Within Tersoff (force field), 33R-SiC in R3m (-0.5% biaxial strain in the (11-20) plane) is found to have a mean atomic volume of 9.7 Å3/atom. When unstrained SiC (P3m1) is measured, the volume is 10.35 Å³/atom (diffraction).
Within hybrid DFT (HSE06), monoclinic Sc4GeSe2O in No. 10 is found to have a mean atomic volume of 18.1 Å3/atom.
rhombohedral ScNaO2 in No. 166 (at 12 GPa) was studied in DFT-PBEsol, where its mean atomic volume equals 14.2 Å3/atom.
hexagonal CdKP in No. 194 was studied in DFT (r2SCAN), where its mean atomic volume equals 27.7 Å3/atom.
Within MACE-MPA-0 (machine-learned potential), tetragonal Sb2Al3As5 in No. 119 (at 3 GPa) is found to have a mean atomic volume of 25.6 Å3/atom.
Within DFT (LDA), tetragonal Mg3BN3 in No. 123 is found to have a mean atomic volume of 10.5 Å3/atom. Experiment gives Mg3BN3 (P63/mmc) a volume of 12.46 Å³/atom (diffraction).
Pd8SnGe in C2/m was studied in HISS, where its mean atomic volume equals 16.6 Å3/atom.
Within r2SCAN+SOC, rhombohedral W3Ti2 in No. 166 is found to have a mean atomic volume of 15.9 Å3/atom.
hexagonal AuF3 in No. 182 was studied in r2SCAN+D3(BJ)+SOC, where its mean atomic volume equals 14.3 Å3/atom.
Within DFT (r2SCAN), cubic Rh3MgB in No. 221 is found to have a mean atomic volume of 13.5 Å3/atom.
cubic GaPtW6 in No. 200 was studied in PET-OMat-S (machine-learned potential), where its mean atomic volume equals 15.9 Å3/atom.
Within rVV10, Zr2TiTe2 in Cmcm is found to have a mean atomic volume of 25.2 Å3/atom.